formula  symmetry  case  method  remark  result  experiment
PbGeMo<sub>2</sub>S<sub>6</sub>  #7  -  r2SCAN+rVV10  -  bulk modulus 41 GPa  -
manganese diboride (MnB<sub>2</sub>)  #55  -  r²SCAN  -  density 4.99 g/cm³; cohesive energy 5.37 eV/atom; states at Fermi level 0.129 per eV per atom  MnB2 (hexagonal, P6/mmm): density 5.3 g/cm³ (298 K)
KNp<sub>2</sub>Se<sub>6</sub>  #71  -  r2SCAN+rVV10  -  volume 27.9 Å³/atom  volume 26.72 Å³/atom (296 K, diffraction)
KAlSi<sub>3</sub>O<sub>8</sub>  #143  compare: structure  GGA-PBEsol  -  volume in PBEsol 14.77 Å³ per atom; formation energy in PBEsol -2.839 eV per atom  KAlSi3O8 (adularia, C2/m): formation enthalpy -3954 kJ/mol (298 K)
double perovskite Cs2AgInF6  Fm-3m  -  HSE06  -  calculated least direct gap 4.30 eV; density 5.21 g/cm³  -
DyCrO4  I41/amd  -  GGA-PBE  -  shear modulus 46 GPa; Young's modulus 124 GPa  -
NiIr<sub>3</sub>Si<sub>2</sub>  #164  -  r²SCAN  -  largest atomic moment 0.38 μB; magnetisation 0.08 T; size of the spin polarisation at Fermi level 14 %; lead of parallel spins over the best other order 6 meV per magnetic atom  -
Cu<sub>2</sub>BeSiS<sub>4</sub>  #121  -  HSE06  -  magnetic moment 0.00 μB/atom  -
LiVPO4  Cmcm  -  PBE+U  -  density 3.47 g/cm³  -
Mn<sub>4</sub>Fe<sub>2</sub>GaGe  #115  -  r²SCAN  -  largest atomic moment 3.68 μB; magnetisation 0.27 T; size of the spin polarisation at Fermi level 3 %; lead of parallel spins over the best other order -65.3 meV per magnetic atom  -
zinc hydroxide phosphate (Zn<sub>2</sub>(PO<sub>4</sub>)(OH))  #2  -  r2SCAN+D4  -  density 4.21 g/cm³; energy above competing phases -19 meV/atom  density 4.15 g/cm³ (tarbuttite)
CaAl<sub>2</sub>Se<sub>4</sub>  #66  -  DD-RSH-CAM with spin-orbit coupling  -  calculated band gap 4.42 eV  -
MnV<sub>2</sub>O<sub>7</sub>  #148  -  r2SCAN+U  -  density 2.95 g/cm³; energy above competing phases 3 meV/atom  -
Sr<sub>6</sub>NiZn<sub>3</sub>  #12  -  r²SCAN  -  formation energy -0.10 eV/atom  -
BeZnSi<sub>2</sub>As<sub>4</sub>  #121  -  r²SCAN  -  density 4.45 g/cm³; energy above competing phases 27 meV/atom; cohesive energy 3.52 eV/atom  -
half-Heusler TiIrAs  -  -  GGA-PBE  -  density 9.99 g/cm³; energy above competing phases -37 meV/atom; cohesive energy 6.02 eV/atom  -
U<sub>2</sub>BeN  #63  -  r²SCAN  the magnetic order is undecided  magnetic moment 0.00 μB/atom  -
S2O6I4Cl4  P-1  -  r2SCAN+D4  -  volume 26.5 Å³/atom  -
tetragonal lead(II) titanate  #99  -  HSE06  -  calculated least direct gap 3.96 eV; density 7.41 g/cm³; energy above competing phases -15 meV/atom  density 7.9 g/cm³ (single crystal)
Sr<sub>2</sub>CrOsO<sub>6</sub>  #155  -  r2SCAN+U  -  magnetic moment 0.00 μB/atom  Sr2CrOsO6 (R-3): saturation moment per atom 0.022 μB (polycrystal, 4.5 K, vibrating-sample magnetometry up to 35 T)
Cs2CaMgF6  Fm-3m  -  HSE06  -  calculated least direct gap 9.38 eV; density 4.44 g/cm³; energy above competing phases 19 meV/atom  -
K<sub>35</sub>F<sub>39</sub>  #10  -  r²SCAN  -  volume 20.0 Å³/atom  -
Y<sub>2</sub>Au<sub>2</sub>In  #127  -  r²SCAN  -  density 9.75 g/cm³; energy above competing phases -8 meV/atom; cohesive energy 4.41 eV/atom; states at Fermi level 0.64 per eV per atom  -
Hg2CdO2  C2/m  -  r²SCAN  -  volume 17.2 Å³/atom  -
yttrium manganese iridium silicide (YMn2Ir4Si2)  I4/mmm, #139  -  r²SCAN  -  largest atomic moment 3.74 μB; magnetisation 0.00 T; size of the spin polarisation at Fermi level 0.0 %; lead of parallel spins over the best other order -117 meV per magnetic atom  -
CrSeCl  #62  -  GGA-PBE  -  formation energy -0.79 eV/atom  -
Na<sub>3</sub>PbF<sub>6</sub>  #14  -  r²SCAN  -  volume 14.4 Å³/atom  -
Pr<sub>3</sub>Ta<sub>2</sub>N<sub>6</sub>  #139  -  r²SCAN  -  formation energy -1.57 eV/atom  -
Sr3Ge2O7  I4/mmm  no spin  r²SCAN  -  formation energy -2.58 eV/atom  -
Na<sub>2</sub>Cu<sub>2</sub>Mn<sub>3</sub>O<sub>10</sub>  #12  -  r2SCAN+U  -  density 4.15 g/cm³  -
PdPtBr4  R-3  -  HSE06+D3  -  formation energy -0.30 eV/atom  -
Th<sub>3</sub>Cu<sub>4</sub>Sn<sub>2</sub>  #164  -  r²SCAN  -  volume 22.2 Å³/atom  -